HgO in C2 | HSE06+D3(BJ) | computed Eg: 2.23 eV [experiment: HgO (Pnma): band gap = 2.2 eV]
ordered CoTeCl0.5Br0.5 in Pmm2, two-dimensional structure, layer count 1 | rVV10 | enthalpy of formation: -0.29 eV per atom
Sc2InSe in P63/mmc, (11-20) surface, 3.6 Å film | BEEF-vdW | E_vac − EF: 3.87 eV
ScRuGa in P-62m, neutral antisite gallium on the scandium sublattice, 27-atom supercell, referenced to the pure elements | PBEsol | formation energy: 1.58 eV
Zr3Mn3Ge2Si in P-62m, (10-10) surface, 11.3 Å film | r2SCAN | N(E) within ~0.2 eV of EF: 0.604 states/eV per atom | near-EF spin polarization: 2.33 % | maximum spin magnetic moment on a single atom: 3.833 Bohr magnetons
Hf3Ti9Ga4N2 in Fmmm | r2SCAN | enthalpy of formation: -0.71 eV per atom
CsLiPbSe2(010) in C2/m, 9.0 Å slab | HSE03+SOC | IP: 3.87 eV
Ba4Pt4In2SnPbGe8 in I4mm | r2SCAN (remark: doubtful: the k-mesh, or the interpolation on it, may be too coarse) | a: 6.664 angstrom | cell parameter along the c axis: 21.36 angstrom
MgTaIr2 in P4/mmm, neutral tantalum vacancy, 32-atom supercell, referenced to the pure elements | PBEsol | formation energy: 2.43 eV
RuPtNi2Al4 in P4/mmm, copper dopant on a platinum site, 1-in-4 replacement | HSE06 | N(E) within ~0.4 eV of EF: 0.281 states/eV per atom
ordered CsPbI1.75Cl1.25 in Pm | PBEsol (remark: doubtful) | mh* (harmonic average over directions): 1.191 m_0
KRh2P2 in I4/mmm | PET-OMAD-S (machine-learned potential) | cell volume per atom: 19.4 A^3/atom [experiment: volume = 19.59 Å³/atom (diffraction)]
TaRh6Pt5 in Cmmm, (010) surface, 17.4 Å film | HSE06 | computed Eg: 0.00 eV
SrMg2Ti2O7 in Cm | rigid-ion Morse (force field) | cell volume per atom: 11.7 A^3/atom
TiMnO4 in I-4m2, Fe substituting for Mn, 1 in 5 | mBEEF | total spin moment ms of the cell: 16 Bohr magnetons | maximum spin magnetic moment on a single atom: 3.292 Bohr magnetons
NbMo2Pt2Si6 in Cm | PET-OMAD-S (machine-learned potential) | arithmetic mean of the Voigt and Reuss shear moduli: 74.03 GPa | polycrystalline Young's modulus (Hill): 196.8 GPa | polycrystalline Poisson's ratio ν (Hill average): 0.329 | longitudinal wave velocity of the polycrystalline aggregate: 5.702 km/s | transverse wave speed cT in a polycrystalline solid: 2.877 km/s | Debye temperature from elastic wave velocities: 396.2 K
ordered In0.125Ga0.875Sb in Cm, bismuth dopant on an antimony site (site 8 of 8), 1-in-24 replacement | r2SCAN | a: 7.581 angstrom | b-axis lattice constant: 4.379 angstrom | cell parameter along the c axis: 28.77 angstrom | mean distance between the dopant and its 4 nearest neighbours: 2.729 angstrom | ΔV/V (per-atom volumes): 0.510 %
Hf2Ni2Zn3(100) in C2/m, 12.3 Å slab | HSE06 | E_vac − EF: 3.73 eV
K5AgO2Cl2 in Cmmm, neutral potassium vacancy (14-fold site), 30-atom simulation cell | r2SCAN | total spin moment ms of the cell: 1 Bohr magnetons | maximum spin magnetic moment on a single atom: 0.182 Bohr magnetons
Pb2CdSSe2 in Imm2 | PBEsol (remark: without LO-TO splitting) | maximum zone-center phonon frequency (no LO-TO splitting): 190 cm⁻¹
Na2UO3(010) in C2/m, 10.2 Å slab | HISS | maximum spin magnetic moment on a single atom: 1.651 Bohr magnetons
Na3Pt10Si5 in R32, Ag substituting for Pt (site 1 of 3), 1 in 20 | PBEsol | ΔE_sub: 0.49 eV
NaZrS2(11-20) in R-3m, 5.4 Å slab | TM | N(E) within ~0.2 eV of EF: 0.245 states/eV per atom
Ba2UZnO6 in Fm-3m | B3PW91 | computed widest DOS gap near the Fermi level EF: 3.851 eV | computed occupied-unoccupied gap: 3.851 eV
CaMo2O4 in Imma, Cr substituting for Mo, 1 in 8 | r2SCAN+rVV10 | total spin moment ms of the cell: 0.000 Bohr magnetons | maximum spin magnetic moment on a single atom: 2.520 Bohr magnetons
B5P2AsSb2 in R3m | r2SCAN | enthalpy of formation: 0.05 eV per atom
CuHg2AlSe4 in I-4 | MACE-MPA-0 (machine-learned potential) | arithmetic mean of the Voigt and Reuss shear moduli: 17.35 GPa | polycrystalline Young's modulus (Hill): 46.52 GPa | C11: 64.14 GPa | C12: 43.20 GPa | C13: 42.21 GPa | C33: 55.36 GPa
ZrSnS2Te2 in P3m1 | LDA | N(E) within ~0.4 eV of EF: 0.383 states/eV per atom
BaSr2Nb2O8 in R3m | PBEsol | cell volume per atom: 16.1 A^3/atom
MgY3Pd2CuAl2 in Amm2 | LDA | N(E) within ~0.2 eV of EF: 0.639 states/eV per atom
Ga5NAs4(100) in Imm2, 7.7 Å slab | r2SCAN | γ_surf: 0.58 J/m^2
CoPt3Se6 in R-3 | PET-OMat-S (machine-learned potential) | arithmetic mean of the Voigt and Reuss shear moduli: 19.80 GPa | polycrystalline Young's modulus (Hill): 53.28 GPa | C11: 123.5 GPa | C12: 53.78 GPa | C13: 37.79 GPa | C33: 58.25 GPa